Computed values

* RuOS (Pmn21), -0.8% biaxial strain in the (001) plane: SevenNet-l3i5 (machine-learned potential) (remark: doubtful: it relaxed to a cell whose proportions differ from the given one's by over 8%) volume per atom 13.1 Å3/atom
* Sn3S2Se (P-3m1): PET-OMAD-S (machine-learned potential) volume per atom 24.5 Å3/atom
* ordered Mg0.5Cd0.25Zn0.25O (P4/mmm), -1.5% biaxial strain in the (001) plane: DFT-PBEsol volume per atom 10.5 Å3/atom
* rock salt chromium(III) nitride: MACE-MPA-0 (machine-learned potential) (remark: not the ground state) volume per atom 8.7 Å3/atom; vs observed: volume = 8.92 Å³/atom (diffraction)
* Sc5In2N7 (C2/m), +0.8% biaxial strain in the (010) plane: DFT-PBEsol volume per atom 11.7 Å3/atom
* Ba2NbSnO6 (P4/mmm): DFT-PBEsol volume per atom 14.5 Å3/atom
* InAl2P3 (P3m1): GFN1-xTB (tight binding) volume per atom 23.1 Å3/atom
* ordered Ba0.5Sr0.5TiO3 (Fm-3m): DFT-PBE volume per atom 12.6 Å3/atom
* ZnHgTe2 (P-4m2), +1.5% biaxial strain in the (001) plane: PET-MAD-S 1.6 (machine-learned potential) volume per atom 32.2 Å3/atom
* ordered Ge0.5Si0.5C (P6_3mc): PET-OMat-S+D3(BJ) (machine-learned potential) volume per atom 11.1 Å3/atom
* ordered Mg0.25Cd0.5Hg0.25Te (Pm): DFT (LDA) volume per atom 33.1 Å3/atom
* ZrTe2 (P-3m1): PBE+D3(BJ) volume per atom 28.4 Å3/atom
* ilmenite-type LiNbO3 (R-3), -2.25% biaxial strain in the (0001) plane: DFT-PBEsol volume per atom 10.6 Å3/atom; vs observed: unstrained LiNbO3 (R-3): volume = 11.26 Å³/atom (diffraction)
* zirconium(IV) silicate (ZrSiO4) (P2_1): MACE-MPA-0 (machine-learned potential) volume per atom 17.9 Å3/atom; vs observed: ZrSiO4 (I41/amd): volume = 10.91 Å³/atom (diffraction)
* PbHgI4 (P3m1): PBEsol+D3 volume per atom 36.5 Å3/atom
* bismuth(I) iodide (BiI) (Pm-3m): r2SCAN+D3(BJ) volume per atom 32.2 Å3/atom; vs observed: BiI (C2/m): volume = 39.31 Å³/atom (diffraction)
* In2AlSb3 (Imm2): PET-MAD-S 1.6 (machine-learned potential) volume per atom 33.0 Å3/atom
* KBr (Pm-3m), at 4 GPa: DFT-PBEsol volume per atom 26.2 Å3/atom; vs observed: KBr (Fm-3m) at ambient pressure: volume = 35.94 Å³/atom (diffraction)
* L10 NiFe (P4/mmm), at 10 GPa: DFT-PBEsol volume per atom 10.3 Å3/atom; vs observed: NiFe (P4/mmm) at ambient pressure: volume = 11.49 Å³/atom (diffraction)
* ordered Si2.5Ge1.5C (I-4m2): DFT-PBE volume per atom 16.6 Å3/atom
* InNbO4 (Cmmm): DFT (r2SCAN) volume per atom 12.4 Å3/atom; vs observed: InNbO4 (P2/c): volume = 11.96 Å³/atom (diffraction)
* Ba2CoS2Br2 (I4/mmm), spins alternating (001) planes: DFT-PBE volume per atom 28.0 Å3/atom
* ScInAlN3 (P4mm): PET-OMat-S (machine-learned potential) volume per atom 11.2 Å3/atom
* Al2Zr2O7 (C2/m), at 8 GPa: DFT-PBEsol volume per atom 11.5 Å3/atom